Simulation summary

| formula | symmetry | case | measured | method | remark | theoretical bandgap energy [eV] |
|---|---|---|---|---|---|---|
| Al6C3N2 | R-3m | - | - | mTASK | doubtful: the gap is so narrow that the bands may be crossed or inverted | 0.10 |
| Bi3GaS3Te3 | Pm | +1.2% biaxial strain in the (001) plane | - | HSE | - | 1.08 |
| PtSeO4 | Cmcm | - | - | HSE | - | 1.60 |
| lutetium selenide LuSe2 | C2/m, No. 12 | - | - | rSCAN | - | 1.10 |
| Se | C2221 | +1% uniaxial strain along [100], other dimensions held | unstrained Se (hexagonal selenium, P3121): band gap 1.8 eV (quoted experimental value) | CAM-B3LYP | - | 4.36 |
| lithium strontium niobium oxide Li2SrNb2O7 | I4/mmm, No. 139 | - | - | HSE | - | 2.97 |
| CsMnSb | P4/nmm | - | - | DD-r2SCANH | - | 1.45 |
| HfSiO4 | F-43m | - | HfSiO4 (amorphous): band gap 6.0 eV | QSGW | - | 8.84 |
| GeH8 | I-4m2, No. 119 | at 1 GPa | - | evGW0@r2SCAN | - | 10.52 |
| PrRuSi | P4/nmm | on the lattice of PrNiSi | - | GGA-PBEsol | - | 0.00 |
| strontium chromium tantalum oxide Sr2CrTaO6 | P4/mbm, No. 127 | spins ferromagnetic | - | LAK | - | 0.74 |
| Ni2PdAl | P4/mmm | on the lattice of PdPt2Al | - | GGA-PBEsol | - | 0.00 |
| hafnium titanium tin sulfide HfTi2SnS8 | P3m1, No. 156 | - | - | B3PW91 | - | 1.54 |
| 413 MAX phase AlTi4N3 | - | +1.8% shear strain between [1-100] and [11-20] | unstrained AlTi4N3 (P63/mmc): band gap 0 eV (a metal, no gap) | GGA-PBEsol | - | 0.00 |
| magnesium cadmium zinc sulfide MgCd6ZnS8 | P-42m, No. 111 | - | - | HSE | - | 2.52 |
| intermetallic Co2CuAl4 | I4/mmm, No. 139 | - | - | HSE | - | 0.00 |
| intermetallic Ta2WFe | P4/mmm, No. 123 | spins ferromagnetic | - | LDA | - | 0.00 |
| BaIn4Sb2 | C2/m | +2.25% shear strain between [001] and [010] | - | HSE | - | 0.00 |
| cubic double perovskite strontium aluminum niobate | - | -3% biaxial strain in the (001) plane | - | HSE | - | 4.51 |
| TlSrO6Br | P312, No. 149 | - | - | HSE | - | 2.63 |
| Zr2Rh4NiIr | Cmmm | - | - | MS0 | - | 0.00 |
| In2BN3 | P3m1 | - | - | r²SCAN | - | 0.51 |
| C10H6Cl2N2O4 | P-1 | +2% biaxial strain in the (001) plane, other dimensions held | - | HSE06+D3(BJ) | - | 2.46 |
| intermetallic MnPtCu2 | P4/mmm, No. 123 | at 7.5 GPa | - | HSE | - | 0.00 |